Simulation summary

Task: estimate the HSE06@PBE result for the (111) facet of Si-I (6.3 Å thick hydrogen-passivated film).
Answer: calculated band gap 2.08 eV
As measured, Si (Fd-3m) has a band gap of 1.14 eV (undoped).

Q: What does PBE0@PBE give for 2H ε-GaSe?
A: The calculated band gap is 2.20 eV.
In the lab, it shows a band gap of 2.0 eV (300 K).

Q: What does HSE06@PBE give for the (010) facet of Si2N2O in Cmc21 (t_film = 11.1 Å)?
A: The calculated band gap is 4.63 eV.

Task: estimate the HSE06@PBE result for ZnSnBr6 in R3.
Answer: calculated band gap 2.89 eV

Task: estimate the PW91 result for an isolated sheet of TiSnSe4 in C2/m (1L).
Answer: calculated band gap 0.00 eV

Task: estimate the LDA result for the (11-20) facet of ZnHg2S2Se in P3m1 (t_film = 8.3 Å).
Answer: calculated band gap 1.18 eV

Task: estimate the revPBE result for LaScTe in P4/nmm.
Answer: calculated band gap 0.00 eV

Task: estimate the LDA result for an isolated sheet of Bi3SbTe6 in Cm (2-layer-thick film).
Answer: calculated band gap 0.54 eV

Q: What does PBE give for Y3TlZnAs2P2 in Cmm2?
A: The calculated band gap is 0.95 eV.

Q: What does HSE06 give for the (001) surface of SrSi2 in P4132 (9.8 Å film)?
A: The calculated band gap is 0.00 eV.
In experiments on bulk SrSi2 (SrSi2 type, P4332), the band gap is 0.04 eV (thermal gap from carrier density at 180-300 K, Hall carrier density).

Q: What does HSE06 give for the (11-20) facet of In3P2As in P3m1 (t_film = 6.3 Å)?
A: The calculated band gap is 1.06 eV.

Q: What does HSE06 give for the (0001) facet of hexagonal-diamond Ge (13.4 Å thick hydrogen-passivated film)?
A: The calculated band gap is 0.62 eV.

Task: estimate the PBEsol result for EuLuV2Se8 in I-4m2.
Answer: calculated band gap 0.00 eV

Q: What does LDA give for the (110) facet of B1 ScN (t_film = 8.0 Å)?
A: The calculated band gap is 0.00 eV.
In experiments on bulk ScN (Fm-3m), the band gap is 0.9 eV.

Q: What does HSE06@PBE give for an isolated sheet of Bi2Te3 in R-3m (3-layer-thick film)?
A: The calculated band gap is 0.72 eV.
Measurements on Bi2Te3 (rhombohedral tetradymite, R-3m) find a band gap of 0.14 eV (film, 10 layers, 300 K, ARPES).

Q: What does PBEsol give for a slab cut parallel to the (111) plane of Ru (t ≈ 13 Å, outermost Ru atoms replaced with Rh)?
A: The calculated band gap is 0.00 eV.

Task: estimate the LDA result for RuO2 in P42/mnm.
Answer: calculated band gap 0.00 eV
In experiments on it, the band gap is 0 eV (rutile, metallic, no gap).

Q: What does r²SCAN+D3(BJ) give for the (111) facet of fluorite-type Al2Cu (t_film = 16.5 Å)?
A: The calculated band gap is 0.00 eV.
When bulk Al2Cu (Al2Cu type, I4/mcm) is measured, the band gap is 0 eV (a metal, no gap).

Task: estimate the PBE0@PBE result for Zr2Se3S3 in Pm.
Answer: calculated band gap 1.89 eV

Task: estimate the vdW-DF2 result for a (110) film of ScInN2 (about 9 Å thick ({100} on the underlying cubic axes), with Ga for the outermost Sc).
Answer: calculated band gap 0.00 eV

Q: What does optB86b-vdW give for Ti2PtPdSi2 in Pmn21?
A: The calculated band gap is 0.00 eV.

Task: estimate the rSCAN result for BaSr3Al2Nb2O12 in I4mm.
Answer: calculated band gap 0.79 eV

Task: estimate the HSE06@PBE result for Ge8SSe5Te2 in Pm.
Answer: calculated band gap 0.82 eV

Task: estimate the r²SCAN result for the (11-20) facet of AlB2-type YB2 (t_film = 11.5 Å).
Answer: calculated band gap 0.00 eV
When bulk YB2 (P6/mmm) is measured, the band gap is 0 eV (metallic, no gap).